Simulation summary

Formula  Symmetry  Case  measured  Method  Result
Ba2AuO3  C2/m, No. 12  -  -  r²SCAN  V/N 18.8 Å^3/atom
Li2IrCu  P-6m2, No. 187  -  -  r²SCAN  total magnetic moment per atom 0.00 Bohr magnetons per atom
Zn(IO3)(OH)  Cc, No. 9  -  -  r²SCAN+rVV10  total magnetic moment per atom 0.00 Bohr magnetons per atom
MgN6  P63/m, No. 176  -  -  GGA-PBEsol  E_form 0.06 eV atom⁻¹
KZn(SO4)Cl  P-1, No. 2  -  -  r²SCAN  total magnetic moment per atom 0.00 Bohr magnetons per atom
InSeI  P3m1, No. 156  -  -  optB86b-vdW  E_form -0.47 eV atom⁻¹
WB  Pnma, No. 62  compare: structure  WB (Cmcm): band gap 0 eV (a metal, no gap)  LDA  calculated Kohn–Sham gap in the local-density approximation (LDA) 0.00 eV
Cs2RbBiF6  P21/c  -  -  HSE  calculated energy band gap 6.38 eV
BaHo2O4  Pnma, No. 62  -  -  r²SCAN  ρ 8.23 g/cc; decomposition energy ΔEd (compound minus competing phases) -21 meV per atom
LaAgO2  R-3m, No. 166  -  -  r²SCAN  m*_DOS,e 0.40 mₑ; electron effective mass in the lightest direction 0.38 mₑ; m*e along the heaviest axis 0.45 mₑ; vertical energy gap from the conduction band edge to the next band up 2.81 eV; DOS effective mass md* for holes 6.49 mₑ; effective hole mass mh* along the direction of smallest mass 1.13 mₑ
SiPCl  P3m1, No. 156  -  -  HSE  calculated minimum direct band gap 3.55 eV
RbCuO2  Cmcm, No. 63  -  -  r²SCAN  calculated Kane parameter Ep for the transition across the lowest direct bandgap 0.00 eV
PbNbSe2  P63/mmc, No. 194  -  -  r²SCAN+rVV10  total magnetic moment per atom 0.00 Bohr magnetons per atom
InSe  Pnnm, No. 58  -  InSe (phase not stated): electron mass 0.143 m_e  r²SCAN+rVV10  electron effective mass 0.21 mₑ
KH4ClF4  P4/nbm, No. 125  -  -  the Bethe-Salpeter equation (on r²SCAN's bands)  total oscillator strength of the lowest bright exciton 2.73 per nm³; ΔEST 291.0 meV; first bright exciton's oscillator strength in its most strongly absorbed polarisation 4.1 per nm³; S1 exciton binding energy (BSE) 2.017 eV; energy of the first bright exciton relative to the lowest singlet exciton 0.000 meV; energy spacing from the lowest singlet exciton (S1) to the first nondark one 0.000 meV
RbPd2Se3  R-3m  -  -  r²SCAN+rVV10  εs 12.5